Computed values

## (10-10) hexagonal Sr6RhGa2 surface in P-62m, 15.3-Å-thick slab
DFT (r2SCAN) results
work function φ: 2.42 eV

## (100) tetragonal LaRhSb2 surface in P4/nmm, 13.1-Å-thick slab
hybrid DFT (HSE06) results
work function φ: 3.65 eV

## (0001) rhombohedral Sc4HfAl2 surface in R-3m, 21.8-Å-thick slab
DFT (LDA) results
work function φ: 3.01 eV

## (100) monoclinic HfZr5N5 surface in C2/m, 4.8-Å-thick slab
hybrid DFT (HSE06) results
work function φ: 2.88 eV

## Ti6Bi2N, (0001) film, ~14 Å thick, indexed on the ordered crystal's axes, outermost Bi replaced by Sb
DFT (r2SCAN) results
remark: doubtful
work function φ: 3.91 eV

## (100) tetragonal Ti4CoCu3 surface in I4mm, 10.7-Å-thick slab
optPBE-vdW results
work function φ: 4.37 eV

## (100) orthorhombic LaRu2GeN surface in Cmcm, 5.9-Å-thick slab
DFT-PBEsol results
work function φ: 3.96 eV

## orthorhombic TaSe2 in Cmce, sheet, 2 layers thick
HSEsol+SOC results
work function φ: 5.58 eV
experiment: TaSe2 (P63/mmc): work function 5.5 eV (film, 4 layers, in-situ ultraviolet photoemission)

## (010) orthorhombic TiTaNi2Si2 surface in Amm2, 7.9-Å-thick slab
DFT (r2SCAN) results
work function φ: 4.45 eV

## (100) tetragonal LaRuAsO surface in P4/nmm, 8.2-Å-thick slab
DFT (LDA) results
work function φ: 3.94 eV

## (001) orthorhombic ordered Sn0.5Ge0.5 surface in Pmma, slab thickness 18.5 Å, H-passivated
optPBE-vdW results
work function φ: 4.69 eV

## CmAs, (001) film, about 12 Å thick, with Y for the outermost Cm
TM results
work function φ: 3.96 eV